Calculated properties

cubic manganese(II) fluoride (MnF2) in #205
functional: r²SCAN+U+rVV10
shear modulus: 39 GPa
Young's modulus: 105 GPa
observed: MnF2 (P42/mnm): shear modulus = 30 GPa (single crystal, Voigt-Reuss-Hill average of measured single-crystal constants)

LuFe2CrO6 in R3, (10-17) surface
functional: DFT (r2SCAN)
surface energy: 1.48 J/m2

Rb2K2TiSiF12 in P-3m1
functional: DFT (r2SCAN)
magnetic moment: 0.00 μB/atom

orthorhombic zirconium titanium nickel arsenide ZrTi2Ni3As in #25
functional: DFT (r2SCAN)
formation energy: -0.70 eV/atom

monoclinic Na15CaIn4O9F11 in #6
functional: DFT (r2SCAN)
cohesive energy: 4.08 eV/atom

orthorhombic zinc indium tin oxide ZnIn2SnO6 in #54
functional: r²SCAN+rVV10
formation energy: -1.85 eV/atom

MnZrSe3 in Pnma
functional: r²SCAN+rVV10
volume: 23.1 Å³/atom

triclinic hafnium tungsten nitride Hf3WN6 in #1
functional: DFT (r2SCAN)
formation energy: -1.47 eV/atom

monoclinic gold iridium oxide AuIrO4 in #12
functional: DFT (r2SCAN)
density: 9.61 g/cm³
energy above competing phases: 54 meV/atom
cohesive energy: 4.13 eV/atom
states at Fermi level: 0.26 per eV per atom

monoclinic barium palladium silicide BaPd3Si5 in #11
functional: DFT (r2SCAN)
magnetic moment: 0.00 μB/atom

orthorhombic lithium cuprate (Li2CuO2) in #71
functional: r²SCAN+U+rVV10
bulk modulus: 103 GPa

hexagonal strontium nickel silicide Sr3NiSi5 in #189
functional: DFT (r2SCAN)
formation energy: -0.55 eV/atom

trigonal ordered NiHf0.5Zr0.5S3 in #156
functional: r²SCAN+rVV10
largest atomic moment: 1.18 μB
magnetisation: 0.00 T
size of the spin polarisation at Fermi level: 1 %

cubic TaCo6Zn intermetallic in #225, (111) surface plane
functional: DFT (r2SCAN)
surface energy: 2.11 J/m2

Ca3LaGaSb4 in P21/c
functional: DFT (r2SCAN)
volume: 31.4 Å³/atom

Zr2NbN3 in R3m
functional: DFT (r2SCAN)
volume: 11.6 Å³/atom